Computed values

Mg₂Pd₈Zn in Cmmm, point defect Cd_Mg, 1 in 6 by HSE -> ΔE_sub 0.83 eV
(0 0 1)-oriented Pd₅Al₂ surface in C2/c, 3.6 Å film by EAM (force field) -> surface energy 1.84 J m-2
Mn₇VB₈ in Cc, far pair by HSE (remark: doubtful: it includes the strain energy of another functional's geometry) -> energy of the pair relative to the two isolated defects 0.077 eV
Cu4TeSeS2 in P1 by SOGGA -> average DOS within approximately ±0.4 eV of the Fermi level 0.247 states/eV per atom
Co4NiCu2 in R3m by MACE-MPA-0 (machine-learned potential) -> elastic tensor component C44 72.65 GPa, Poisson's ratio ν_H in the Hill approximation 0.296, polycrystalline longitudinal elastic wave velocity v_l 5.843 km s⁻¹, S-wave velocity of the polycrystalline material 3.146 km s⁻¹, θ_D from the mean sound velocity 467.1 K
Ga₄Al₂N₃P₃ in R3 by r²SCAN -> a 6.035 angstrom, length of lattice vector c 17.44 angstrom
Ba₂Pd₆BAs in R3̄m, point defect C_B, 1 in 4 by GGA-PBEsol -> ΔE_sub 1.47 eV
ZrWMo₂S₈ in P3m1, point defect Bi_Mo (site 2 of 2), 1 in 8 by HSE -> average DOS within approximately ±0.4 eV of the Fermi level 0.156 states/eV per atom
(1 0 0)-oriented HgP₂ surface in Pna2₁, 9.8 Å film by HISS -> computed lowest direct band-gap energy E_dir 2.406 eV
CuAg2InTiSe4 in P-42m by MACE-MPA-0 (machine-learned potential) (remark: doubtful: the cell and its end members may not have kept one structure) -> mixing energy relative to Ag₃InTiSe₄ and Cu₃InTiSe₄ in the P4̄3m structure -18.82 meV atom⁻¹
PtSeTe in P2₁/m by r²SCAN (remark: doubtful: it includes the strain energy of another functional's geometry) -> ΔE_f -0.41 eV atom⁻¹
scheelite-type ScVO4 in I41/a, La substituting for V, 1 in 8 by PBE0 -> computed largest spacing between adjacent energy levels near the Fermi level 2.716 eV, net magnetic moment of the simulation cell (spin only) 2 Bohr magnetons, largest local spin magnetic moment μ_spin 0.367 Bohr magnetons [lab value: undoped ScVO4 (I41/amd): optical gap = 3.49 eV (77 K, lowest band of the luminescence excitation spectrum)]
Ir₇Rh₂ in P3̄1m by PET-MAD-S 1.6 (machine-learned potential) -> B_0 277 GPa
HfZrMo4O16 in Pm by r²SCAN -> avg. distance from Zr to its 6 NNs 2.082 angstrom, avg. distance from Hf to its 6 NNs 2.057 angstrom
(112̄0)-oriented Fe₂Co₂Ni surface in R3m, 3.7 Å film by HSE -> magnetic moment 2.20 Bohr magnetons per atom
(0 0 1)-oriented VSnS₄ surface in P2₁/c, 9.3 Å film by GGA-PBEsol -> average DOS within approximately ±0.2 eV of the Fermi level 0.373 states/eV per atom, spin polarisation in the vicinity of the Fermi level 14.05 %, largest local spin magnetic moment μ_spin 1.574 Bohr magnetons